Y$_{2}$Ni$_{4}$Ga$_{3}$Si (space group P$\bar{4}$m2) by DFT-r2SCAN -> net spin moment 0.06 μB per atom
LaFe2C3 (space group Cmcm) by DFT-r2SCAN -> nearest-neighbour C–C distance 1.38 angstrom, minimum Fe–C interatomic distance 1.89 angstrom, minimum La–C interatomic distance 2.83 angstrom
Ca3ZrZn4 (space group P4/mmm) by DFT-r2SCAN -> worst-axis ρ$_{0λ}$ 35.0 ×10⁻¹⁶ Ω m²
C18H12N2O2 (space group P-1) by r2SCAN+rVV10 -> mean atomic volume 9.3 Å^3/atom; vs measured: volume 9.83 Å³/atom (diffraction)
CsIn2MoF8 (space group P-1) by DFT-HSE06 -> theoretical minimum vertical gap between the valence and conduction bands 3.57 eV
RbUO$_{3}$F (space group P2$_{1}$/m) by DFT-HSE06 -> theoretical bandgap 3.88 eV
NaMg$_{4}$Bi$_{3}$ (space group R$\bar{3}$m) by r2SCAN+rVV10 shifted to the HSE06 gap -> zero-frequency electronic refractive index 3.44, ε$_{∞}$ 11.9, optical constant n at 589 nm 4.14, static electronic birefringence 0.135, birefringence value (Δn) at λ = 589 nm 0.192, lowest photon energy with direct absorption coefficient α$_{dir}$ ≥ 1 μm⁻¹ 1.20 eV
KFe(SO$_{4}$)$_{2}$·H$_{2}$O (space group P2$_{1}$/m) by r2SCAN+U -> Bader volume averaged over K sites 19.5 Å^3, Bader volume averaged over Fe sites 7.5 Å^3, Bader volume averaged over H sites 1.9 Å^3, Bader volume averaged over S sites 3.5 Å^3, Bader volume averaged over O sites 15.6 Å^3
RbZn(SO$_{4}$)Cl (space group P2$_{1}$/c) by DFT-r2SCAN -> r²SCAN bandgap excluding SOC 5.44 eV
Co(VO)2(PO4)2 (space group P21/c) by r2SCAN+U -> electron effective mass along the c axis 2.2 m₀, electron mass parallel to the b-axis 40 m₀
AlVMoO$_{7}$ (space group Pnma) by DFT-r2SCAN -> n-type DOS effective mass 11 m₀, effective conduction band density of states (300 K) 9e+20 per cm³, energy of the next conduction band above the lowest one 0.00 eV, effective mass of a hole (m*$_{h}$) 4.4 m₀, DOS effective mass m*$_{DOS}$ (holes) 5.7 m₀, 300 K effective density of valence-band states N$_{V}$ 3.4e+20 per cm³
TbRhZn (space group Pnma) by DFT-r2SCAN -> g(E$_{F}$) 0.44 per eV per atom
HfVTe$_{4}$ (space group P2/m) by r2SCAN+rVV10 -> V$_{zz}$(Hf) -13.9 ×10²¹ V/m², EFG asymmetry parameter η at the Hf site 0.37, abs(C$_{Q}$) for Hf 1132 MHz, max. NQR freq. (Hf) 239 MHz, V$_{zz}$(V) 3.32 ×10²¹ V/m², EFG asymmetry parameter η at the V site 0.81
BaCu2GeSe4 (space group P3121) by r2SCAN+rVV10 -> V$_{zz}$(Ba) 6.24 ×10²¹ V/m², EFG asymmetry parameter η at the Ba site 0.19, abs(C$_{Q}$) for Ba 35.6 MHz, max. NQR freq. (Ba) 17.9 MHz, V$_{zz}$(Cu) -1.63 ×10²¹ V/m², EFG asymmetry parameter η at the Cu site 0.71
TlScIn$_{2}$Cl$_{6}$ (space group R$\bar{3}$) by r2SCAN+rVV10 -> energy separation between the two highest valence bands 0.02 eV
HfTi$_{2}$Ni$_{2}$Pd$_{2}$As$_{4}$ (space group Pm) by DFT-r2SCAN -> mean atomic volume 16.2 Å^3/atom
EuPdGe$_{3}$ (space group I4mm) by DFT-r2SCAN -> formation energy -0.60 eV/atom
C$_{15}$H$_{18}$N$_{2}$O (space group P$\bar{1}$) by r2SCAN+rVV10 -> formation energy -0.11 eV/atom
LaMgSi$_{2}$ (space group I4$_{1}$/amd) by DFT-r2SCAN -> g(E$_{F}$) 0.22 per eV per atom
Sc2MgHf2 (space group P-3m1) by DFT-r2SCAN -> scandium 3d occupation number per atom 1.9, band center ε_3d − E$_{F}$ of occupied Sc states -0.93 eV, hafnium 5d occupation number per atom 3.1, band center ε_5d − E$_{F}$ of occupied Hf states -1.50 eV
Fr$_{2}$TiF$_{6}$ (space group P$\bar{3}$m1) by r2SCAN+U -> V$_{zz}$(F) 4.92 ×10²¹ V/m², EFG asymmetry parameter η at the F site 0.13
Ba$_{3}$NF$_{3}$ (space group P2$_{1}$/m) by r2SCAN shifted to the HSE06 gap -> zero-frequency electronic refractive index 1.91, ε$_{∞}$ 3.64, optical constant n at 589 nm 2.03, static electronic birefringence 0.034, birefringence value (Δn) at λ = 589 nm 0.050, lowest photon energy with direct absorption coefficient α$_{dir}$ ≥ 1 μm⁻¹ 2.64 eV
Zr$_{3}$PdPt$_{2}$ZnIn$_{2}$ (space group Amm2) by DFT-r2SCAN -> compression modulus 145 GPa
Lu2Te3 (space group Fddd) by r2SCAN+rVV10 -> tellurium 5p band centre (filled states only, valence band top at zero) -2.32 eV